{"formula": "rhombohedral Ga5N3P2", "sg": "R3m", "xc": "HSE06 hybrid DFT", "average volume per atom [Å³ per atom]": 14.7}
{"formula": "tetragonal ordered Sr0.5Ba0.5TiN2", "sg": "P4mm", "xc": "DFT (PBEsol)", "average volume per atom [Å³ per atom]": 15.0}
{"formula": "monoclinic Ga2B2AsBi3", "sg": "C2", "xc": "r²SCAN+SOC", "average volume per atom [Å³ per atom]": 23.6}
{"formula": "orthorhombic ordered Cd0.4Zn0.6O", "sg": "Imm2", "xc": "PET-OMAD-S (machine-learned potential)", "average volume per atom [Å³ per atom]": 13.3}
{"formula": "tetragonal ordered Mg0.75Zn0.25O", "sg": "P4/nmm", "xc": "SevenNet-0 (machine-learned potential)", "average volume per atom [Å³ per atom]": 9.8}
{"formula": "rhombohedral ordered Ca0.2Sr0.8", "sg": "R-3m", "xc": "PET-OMAD-S (machine-learned potential)", "average volume per atom [Å³ per atom]": 48.7}
{"formula": "monoclinic ordered CaHf0.5Zr0.5Sb0.5P1.5", "sg": "Pm", "case": "1 GPa", "xc": "PET-MAD-S 1.6 (machine-learned potential)", "average volume per atom [Å³ per atom]": 22.4}
{"formula": "YSeF", "sg": "P4/nmm", "xc": "DFT (PBEsol)", "average volume per atom [Å³ per atom]": 17.2, "experiment": "YSeF (Pnma): volume 21.28 Å³/atom (diffraction)"}
{"formula": "rhombohedral VFe2Ni", "sg": "R-3m", "xc": "r2SCAN meta-GGA", "remark": "doubtful", "average volume per atom [Å³ per atom]": 12.0}
{"formula": "cubic K2HgTe", "sg": "Fm-3m", "xc": "DFT (PBEsol)", "average volume per atom [Å³ per atom]": 33.9}
{"formula": "tetragonal Cu3Ga", "sg": "I4/mmm", "xc": "DFT (PBEsol)", "average volume per atom [Å³ per atom]": 12.0}
{"formula": "hexagonal zinc telluride", "sg": "P6422", "case": "-0.8% uniaxial strain parallel to [1-100]", "xc": "DFT (PBEsol)", "average volume per atom [Å³ per atom]": 25.0, "experiment": "unstrained ZnTe (F-43m): volume 28.22 Å³/atom (diffraction)"}
{"formula": "orthorhombic C2S", "sg": "Pbam", "xc": "vdW-DF3-opt1", "average volume per atom [Å³ per atom]": 11.0, "experiment": "Ca2SiO4 (P21/c): volume 12.32 Å³/atom (diffraction)"}
{"formula": "Ta3Nb3As3Sb2P", "sg": "C2", "xc": "r²SCANh", "average volume per atom [Å³ per atom]": 18.3}
{"formula": "KTlSi", "sg": "P-6m2", "xc": "PET-MAD-S 1.6 (machine-learned potential)", "average volume per atom [Å³ per atom]": 32.0}
{"formula": "4H-germanium", "sg": "P63/mmc", "case": "(11-20) in-plane biaxial strain of +1.2%", "xc": "Tersoff (force field)", "average volume per atom [Å³ per atom]": 23.0, "experiment": "unstrained Ge (Fd-3m): volume 22.64 Å³/atom (298 K, diffraction)"}